Task: estimate the r²SCAN result for Ti2Al3C4 (P63/mmc) (on the lattice of Zr2Al3C4).
Answer: theoretical band gap 0.00 eV

Task: estimate the HSE result for Au2ZnO4 (I41/amd).
Answer: theoretical band gap 2.52 eV

Experiment gives unstrained YAl2 (Fd-3m) a band gap of 0 eV (a metal, no gap).
Task: estimate the GGA-PBE result for YAl2 (Fd-3m) (+1% biaxial strain in the (001) plane).
Answer: theoretical band gap 0.00 eV

Q: What does r2SCAN+rVV10 give for Pd3Au3Sn2 (R-3m)?
A: The theoretical band gap is 0.00 eV.

Task: estimate the r²SCAN result for ordered Al0.8Ga0.2N (R3m) (biaxially strained by +1.6% in the (0001) plane, cell otherwise fixed).
Answer: theoretical band gap 3.55 eV

Task: estimate the HSE result for Li3VTe3S (R3m).
Answer: theoretical band gap 1.69 eV

Task: estimate the HSE result for In4SbAs2P (P-42m) (-3% (110) biaxial strain).
Answer: theoretical band gap 0.43 eV

Task: estimate the LDA result for WMoGeSi3 (P4mm) (biaxially strained by +3.6% in the (001) plane, cell otherwise fixed).
Answer: theoretical band gap 0.00 eV

Task: estimate the HSE result for glaserite-type K3NaCr2O8 (under uniaxial strain of -2% in the [0001] direction).
Answer: theoretical band gap 4.26 eV

Task: estimate the GGA-PBE result for Ca3NiReSe7 (I4mm) (at 4.5 GPa).
Answer: theoretical band gap 0.00 eV

Task: estimate the GGA-PBEsol result for HfPbSi4N8 (Pm) (lattice parameters set to HfGeSi4N8 values).
Answer: theoretical band gap 1.25 eV

In experiments on unstrained HgO (montroydite, Pnma), the band gap is 1.9 eV.
Task: estimate the GW (G0W0 from PBE) result for cinnabar-type HgO (biaxially strained by +1.5% in the (0001) plane, cell otherwise fixed).
Answer: theoretical band gap 2.28 eV